| Compound | Space group | System | Theory | Remark | Result | experiment |
|---|---|---|---|---|---|---|
| rhombohedral LaYI<sub>3</sub>Br<sub>3</sub> | R3, rhombohedral | - | hybrid DFT (HSE06) | - | calculated E<sub>g</sub> 4.5 eV | - |
| CsLiGa2Te2Se2 | C2/m | - | r²SCAN+rVV10 | - | ΔE<sub>f</sub> -0.9 eV atom⁻¹ | - |
| La2CeYTi2O10 | Pmn21 | - | DFT (r2SCAN) | the magnetic order is undecided | magnetic moment per atom 0.1 Bohr magnetons per atom | - |
| tetragonal Ca<sub>2</sub>BiBr | I4<sub>1</sub>/amd, tetragonal | - | DFT (r2SCAN) | - | ΔE<sub>f</sub> -1.5 eV atom⁻¹ | - |
| monoclinic Cs<sub>2</sub>LaTh<sub>5</sub>O<sub>11</sub>N | Pm, monoclinic | - | hybrid DFT (HSE06) | - | calculated E<sub>g</sub> 2.8 eV | - |
| triclinic YTi<sub>3</sub>O<sub>6</sub> | P-1, triclinic | - | DFT (r2SCAN) | - | modulus of rigidity 83 GPa; elastic modulus 210 GPa | - |
| Nb2CoAl3 | R-3m | - | DFT (r2SCAN) | - | mass density 6.07 g/cm^3; energy above the lowest-energy combination of other phases 10 meV per atom; cohesive energy (E<sub>coh</sub>) 5.19 eV atom⁻¹; DOS at the Fermi level 0.50 per eV per atom | - |
| monoclinic Ag<sub>8</sub>Hg<sub>3</sub>HfSn<sub>3</sub>TcTe<sub>8</sub>Se<sub>8</sub> | C2, monoclinic | (201) slab | r²SCAN+rVV10 | perhaps lowered by a distortion | surface energy σ 0.4 J/m² | - |
| monoclinic MgSc<sub>4</sub>Al<sub>6</sub>O<sub>16</sub> | C2/m, monoclinic | - | hybrid DFT (HSE06) | - | calculated E<sub>g</sub> 6.1 eV | - |
| rhombohedral La<sub>3</sub>CoSi<sub>3</sub>I | R3m, rhombohedral | - | DFT (r2SCAN) | - | mass density 5.72 g/cm^3; cohesive energy (E<sub>coh</sub>) 4.85 eV atom⁻¹; DOS at the Fermi level 0.464 per eV per atom | - |
| Ga7Te8Cl5 | P1 | - | r²SCAN+rVV10 | - | ΔE<sub>f</sub> -0.7 eV atom⁻¹ | - |
| tetragonal MnNi<sub>3</sub>Al<sub>4</sub> | P4/mmm, tetragonal | - | DFT (r2SCAN) | - | mass density 5.75 g/cm^3; energy above the lowest-energy combination of other phases 7 meV per atom; cohesive energy (E<sub>coh</sub>) 4.53 eV atom⁻¹; DOS at the Fermi level 0.43 per eV per atom | - |
| ilmenite-type zinc metatitanate | R-3, rhombohedral | - | PBE0 | - | ΔE<sub>f</sub> -2.5 eV atom⁻¹ | formation enthalpy = -309.1 kcal/mol (298 K) |
| rhombohedral ZnBeTe<sub>2</sub> | R3m, rhombohedral | - | DD-r²SCANH with spin-orbit coupling | - | calculated E<sub>g</sub> 2.6 eV | - |
| rhombohedral ordered Sr<sub>0.5</sub>Ca<sub>1.5</sub>PI | R-3m, rhombohedral | - | DFT (r2SCAN) | - | K<sub>0</sub> 34 GPa | - |
| monoclinic InSeF | C2/m, monoclinic | - | r²SCAN+rVV10 | - | modulus of rigidity 12 GPa; elastic modulus 31 GPa | - |
| Pd16BeBi7 | P-1 | - | DFT-PBEsol | - | modulus of rigidity 24 GPa; elastic modulus 67 GPa | - |
| orthorhombic Mg<sub>3</sub>In<sub>3</sub>Bi | Cmmm, orthorhombic | - | r²SCAN+rVV10 | - | mass density 6.07 g/cm^3; energy above the lowest-energy combination of other phases 67 meV per atom; cohesive energy (E<sub>coh</sub>) 2.39 eV atom⁻¹; DOS at the Fermi level 0.37 per eV per atom | - |
| monoclinic GaAlO<sub>3</sub> | C2/m, monoclinic | - | hybrid DFT (HSE06) | - | calculated E<sub>g</sub> 5.2 eV | GaAlO3 (alloy, R-3c): band gap = 6.45 eV (film, XPS energy-loss onset) |
| orthorhombic W<sub>2</sub>NiRu | Cmcm, orthorhombic | - | DFT (r2SCAN) | - | ΔE<sub>f</sub> 0.0 eV atom⁻¹ | - |
| orthorhombic Y<sub>3</sub>NbO<sub>7</sub> | C222<sub>1</sub>, orthorhombic | - | hybrid DFT (HSE06) | - | ΔE<sub>f</sub> -3.5 eV atom⁻¹ | - |
| rhombohedral RbTiTe<sub>2</sub> | R-3m, rhombohedral | - | r²SCAN+rVV10 | the magnetic order is undecided | magnetic moment per atom 0.2 Bohr magnetons per atom | - |
| triclinic CaGd<sub>15</sub>Ti<sub>15</sub>SiO<sub>48</sub> | P1, triclinic | - | r²SCAN+U | - | K<sub>0</sub> 185 GPa | - |
| Zn2NiO4 | P4122 | (001) surface, no spin | DFT (r2SCAN) | may be polar | surface energy σ 1.4 J/m² | - |
| tetragonal Rb<sub>2</sub>Cu<sub>2</sub>HfSe<sub>4</sub> | P4<sub>2</sub>/mcm, tetragonal | - | hybrid DFT (HSE06) | - | calculated direct band gap 3.14 eV | - |
| monoclinic W<sub>9</sub>TeO<sub>30</sub> | P2<sub>1</sub>/m, monoclinic | - | hybrid DFT (HSE06) | - | atomic volume 14 Å³/atom | - |
| Tb13Mg45Si | R3m | - | DFT (r2SCAN) | - | K<sub>0</sub> 43 GPa | - |
| chalcopyrite CuInSe2 | I-42d | - | DFT (r2SCAN) | - | mass density 5.68 g/cm^3; cohesive energy (E<sub>coh</sub>) 3.40 eV atom⁻¹; DOS at the Fermi level 0.002 per eV per atom | density = 5.77 g/cm³ (chalcopyrite), cohesive energy = 3.239 eV per atom (mass spectrometry) |
| orthorhombic YMo<sub>4</sub>Ge<sub>2</sub> | Pnnm, orthorhombic | - | DFT-PBEsol | - | modulus of rigidity 76 GPa; elastic modulus 199 GPa | - |
| weberite-type Y<sub>3</sub>TaO<sub>7</sub> | C222<sub>1</sub>, orthorhombic | - | r²SCANh | - | ΔE<sub>f</sub> -3.7 eV atom⁻¹ | - |
| triclinic CrZr<sub>31</sub>O<sub>15</sub>N<sub>33</sub> | P1, triclinic | - | DFT (r2SCAN) | - | ΔE<sub>f</sub> -2.3 eV atom⁻¹ | - |
| tetragonal YTiAl | I4/mmm, tetragonal | - | DFT (r2SCAN) | - | mass density 3.98 g/cm^3; energy above the lowest-energy combination of other phases 77 meV per atom; cohesive energy (E<sub>coh</sub>) 4.41 eV atom⁻¹; DOS at the Fermi level 0.83 per eV per atom | - |